Co4Ir3 (Imm2, No. 44) / DFT-PBEsol (remark: not the ground state) / net spin moment: 0.7 μB/atom
ZnRh5Fe4 (P4/mmm, No. 123) / DFT-PBEsol / net spin moment: 1.7 μB/atom
K2SeCl4I2 (I4/mmm) / PET-OMat-S (machine-learned potential) / E_form: -1.1 eV/atom
Ga2Cu3Sb (P4/mmm, No. 123) / PET-OMAD-S (machine-learned potential) (remark: doubtful: it relaxed to a cell whose proportions differ from the given one's by over 8%) / single-crystal elastic constant C11: 80.07 GPa / single-crystal elastic constant C12: 95.62 GPa / single-crystal elastic constant C13: 79.91 GPa / single-crystal elastic constant C33: 116.3 GPa / single-crystal elastic constant C44: -0.66 GPa
KRuO3 (P21/c) / DFT-HSE06 / maximum site-projected spin moment: 0.494 μB
Cd2CuV (P4/mmm, No. 123) / DFT-PBEsol (remark: not the ground state) / single-crystal elastic constant C12: 77.44 GPa / single-crystal elastic constant C13: 85.09 GPa / single-crystal elastic constant C33: 114.5 GPa / single-crystal elastic constant C44: 70.04 GPa / maximum site-projected spin moment: 1.752 μB / polycrystalline Poisson's ratio ν (Hill average): 0.315
AgAl3P2Se2 (P-4m2), on the lattice of AgAl3As2Se2 / DFT-r2SCAN (remark: doubtful) / hole effective mass (harmonic mean over directions): 0.586 m₀
MnCu4Hg5 (P4/mmm), +2.4% biaxial strain in the (001) plane / AM05 / DOS within ~0.2 eV of EF: 0.372 states/eV per atom / DOS spin polarization near EF: -27.56 % / maximum site-projected spin moment: 3.891 μB
Au7In2Ga2 (C2/m), -1.5% biaxial strain in the (001) plane / PET-OMAD-S (machine-learned potential) / V/N: 19 Å3/atom
Hg3MgS2Se2 (R-3m, No. 166) / r2SCAN+rVV10 (remark: doubtful: it includes the strain energy of another functional's geometry) / E_form: -0.5 eV/atom
NiFeYBaO5 (P4mm, No. 99) / DFT-r2SCAN / DOS within ~0.2 eV of EF: 0.146 states/eV per atom / DOS spin polarization near EF: -36.76 % / maximum site-projected spin moment: 4.018 μB
Ni3V2 (I4/mmm, No. 139) / DFT-r2SCAN / DOS within ~0.2 eV of EF: 0.972 states/eV per atom
In3CuRh (I4mm, No. 107) / DFT-r2SCAN / density: 9.120 g/cm3 / average nearest-neighbor distance: 2.789 Å / length of lattice vector a: 3.195 Å / length of lattice vector c: 18.23 Å / average In-site bond length (10 nearest neighbors): 3.002 Å
C5H4F2OS2 (C2/c, No. 15), biaxial ε∥ = +1%, (100) plane / r2SCAN+rVV10 / V/N: 13 Å3/atom
Al2MgP2 (P6_3/mmc, No. 194) / MACE-MPA-0 (machine-learned potential) / bulk elastic modulus: 74 GPa
orthorhombic perovskite BTO, [010]–[100] shear strain: +1.5% / DFT-HSE06 / calculated Eg^dir: 4.359 eV / strain-induced change in total energy: 1.142 meV per atom / shear stress τ: 1.883 GPa; vs experiment: unstrained BaTiO3 (tetragonal, P4mm): smallest direct gap = 3.13 eV (single crystal, 298 K, from k^2 extrapolation, optical absorption edge)
Zn3Se2Te (I-4m2), +3% uniaxial strain along [100] / DFT-HSE06 / photon energy at which the absorption coefficient reaches 10 μm⁻¹: 3.453 eV / power reflection coefficient at 589 nm: 21.39 % / index of refraction n for 589 nm light: 2.721 / k at 589 nm: 0.030 / index of refraction n for 193 nm light: 2.412 / k at 193 nm: 2.471
PdNi3PtZr (Cm, No. 8), ordered Cm structure with 42% unlike-atom pairs / DFT (LDA) / calculated band-gap energy: 0.0 eV
Al2Ir (Fm-3m, No. 225), uniaxial strain ∥ [111]: +2% / CHGNet 0.3.0 (machine-learned potential) / V/N: 17 Å3/atom
Ag3Pt4Ir (P3m1, No. 156) / MGGAC (remark: doubtful) / maximum site-projected spin moment: 0.683 μB
B20 chromium monogermanide (P2_13, No. 198), biaxial ε∥ = -3%, (001) plane / rSCAN / DOS within ~0.2 eV of EF: 0.655 states/eV per atom / DOS spin polarization near EF: 0.61 % / maximum site-projected spin moment: 1.910 μB
AlPtCuTi (F-43m, No. 216) / DFT-PBEsol / V/N: 14 Å3/atom
scheelite-type yttrium orthovanadate, biaxial ε∥ = +2.4%, (100) plane / DFT-r2SCAN / V/N: 12 Å3/atom; vs experiment: unstrained YVO4 (I41/amd): volume = 13.28 Å³/atom (diffraction)
SnMg2SiN4 (I-42m, No. 121), under uniaxial strain of +1% in the [001] direction, other dimensions fixed / DFT-HSE06 / calculated Eg^dir: 3.206 eV / median energy of optical excitations: 8.927 eV / strain-induced change in total energy: 0.863 meV per atom / stress along the uniaxial loading direction (positive for tension): 2.499 GPa